Calculated properties

Compound, Space group, System, Theory, Bulk modulus B [GPa], expt.
antifluorite Na2S, Fm-3m, at 6 GPa, DFT (PBEsol), 54, "Na2S (antifluorite, Fm-3m) at ambient pressure: bulk modulus 49.4 GPa"
Zr₂HfN₃, "I4/mmm, no. 139", -, DFT (PBEsol), 276, -
wurtzite ZnS, -, -, DFT (PBEsol), 79, bulk modulus 76 GPa (single crystal)
MoHfC2, P-3m1, -, DFT (PBEsol), 280, -
MgGeN₂, "I4̄2d, no. 122", -, DFT-LDA, 165, -
argutite (GeO₂), -, biaxially strained by -3.6% in the (001) plane, DFT (PBEsol), 297, "unstrained GeO2 (P42/mnm): bulk modulus 259 GPa (single crystal, ultrasonics)"
AlWC₂, "P3m1, no. 156", -, PET-MAD-S 1.6 (machine-learned potential), 159, -
NaAg2, Fd-3m, -, PET-OMAD-S (machine-learned potential), 55, -
HfSiS, "P4/nmm, no. 129", -, DFT (PBEsol), 149, -
SnPb₂S₃, "P3̄m1, no. 164", -, DFT (PBEsol), 60, -
TiMo3, P4/mmm, -, r2SCAN meta-GGA, 223, -
In₂NP, "R3m, no. 160", -, PET-OMAD-S (machine-learned potential), 86, -